DFT-LDA gives a sheet of 1T-CrTe2 (P-3m1) (3 layers) a density of states within about 0.2 eV of the Fermi level of 0.603 states/eV per atom, a spin polarisation near the Fermi level of 61.34 % and a largest spin moment on one atom of 2.558 μB. r2SCAN meta-GGA gives Sc$_{2}$YInO$_{6}$ (#146) a bulk modulus of 172 GPa. DFT-LDA predicts that Ga replacing Ge in ordered Ge$_{0.25}$Si$_{0.75}$ (#26) (1 out of 8) (remark: doubtful: it includes the strain energy of another functional's geometry) has a substitution energy of 0.49 eV. DFT (PBE) gives the (100) facet of ordered SrZr$_{0.5}$Ti$_{0.5}$O$_{3}$ (#87) (5.7 Å thick layer) an electron affinity of 1.84 eV. SCAN predicts that the (001) facet of FeSi-type ruthenium monosilicide (9.4 Å thick layer) has a work function of 4.64 eV. PBE+D3(BJ) gives an isolated sheet of ZnSiS$_{3}$ (#160) (2L) a cleavage energy of 0.45 J/m2. DFT (PBEsol) gives the (010) surface of InGaAl2N4 (Cm) (6.4 Å film) a surface energy of 1.79 J/m2. HSE06@PBE gives the (100) facet of Zn$_{3}$O$_{2}$S (#44) (3.5 Å thick layer) an ionization energy of 7.54 eV. DFT (PBEsol) predicts that the (110) facet of Co$_{2}$Ag (#139) (3.8 Å thick layer) has a net magnetic moment of 1.25 μB/atom. MACE-MPA-0 (machine-learned potential) gives Ag3SnP7 (P21/m) a volume of 20.6 Å³/atom. As measured, Ag3SnP7 (P21/m) has a volume of 19.82 Å³/atom (diffraction). MACE-MPA-0 (machine-learned potential) gives L10 NiPt (#123) (remark: doubtful: the cell and its end members may not have kept one structure) an energy of mixing from Pt and Ni in the Fm-3m structure of -93.83 meV/atom. DFT (PBEsol) gives a neutral vacancy on the W sublattice in ζ-Fe2N-type tungsten semicarbide (tungsten-rich, 24 atoms/cell) a formation energy of 2.15 eV. DFT-LDA gives an isolated sheet of 2H ε-gallium(II) selenide (2L) a calculated band gap of 1.28 eV. In experiments on GaSe (monolayer, P-6m2), the band gap is 3.5 eV (monolayer, film, scanning tunnelling spectroscopy). DFT-LDA predicts that Cd2SSe (P4/mmm) has a formation energy of -0.51 eV/atom. DFT (PBEsol) gives B2 AlCo (Pm-3m) a density of states within about 0.4 eV of the Fermi level of 0.501 states/eV per atom, a shear modulus (Hill average) of 117.8 GPa, a Young's modulus (Hill average) of 294.2 GPa, a Poisson's ratio (Hill average) of 0.249, a longitudinal speed of sound in a polycrystal of 7.481 km/s and a transverse speed of sound in a polycrystal of 4.326 km/s. Experiment gives AlCo (Pm-3m) a Young's modulus of 294 GPa (B2). DFT (PBE) predicts that the (111) facet of gold (9.3 Å thick layer) has a density of states within about 0.2 eV of the Fermi level of 0.300 states/eV per atom. DFT (PBE) predicts that Sc replacing Ti in FeB-type titanium monosilicide (#62) (x_Sc = 25%) has a density of states within about 0.4 eV of the Fermi level of 0.506 states/eV per atom. PET-OMat-S (machine-learned potential) gives NiIn$_{2}$ (#140) (remark: without LO-TO splitting) a highest zone-center phonon frequency of 193 cm-1. PET-MAD-S 1.6 (machine-learned potential) gives ordered Ba$_{0.5}$Sr$_{0.5}$Si$_{6}$ (#38) a shear modulus (Hill average) of 47.71 GPa, a Young's modulus (Hill average) of 116.8 GPa, a highest zone-centre vibration of the computed cell of 420.0 cm⁻¹, an energy of mixing from SrSi6 and BaSi6 in the Cmcm structure of 0.576 meV/atom, a Poisson's ratio (Hill average) of 0.224 and a longitudinal speed of sound in a polycrystal of 6.277 km/s. rev-vdW-DF2 gives I replacing Te (site 2 of 4) in GeBi$_{4}$Te$_{7}$ (#164) (1 out of 21) a lattice constant a of 4.419 Å and a mean distance from the doped site to its 6 nearest neighbours of 3.414 Å. rSCAN gives NbSTe (R3m) a density of states within about 0.2 eV of the Fermi level of 1.012 states/eV per atom and a mean Fermi velocity of 2.116 10⁵ m/s. DFT (PBE) predicts that the (11$\bar{2}$0) facet of BaHfO$_{2}$ (#160) (3.7 Å thick layer) has a density of states within about 0.2 eV of the Fermi level of 0.554 states/eV per atom. DFT (PBE) gives Hf2S3Te (P3m1) (remark: doubtful) a density of states within about 0.4 eV of the Fermi level of 0.176 states/eV per atom. r2SCAN meta-GGA gives B replacing C in TiNbInC (#187) (1 out of 8) a density of states within about 0.4 eV of the Fermi level of 0.374 states/eV per atom.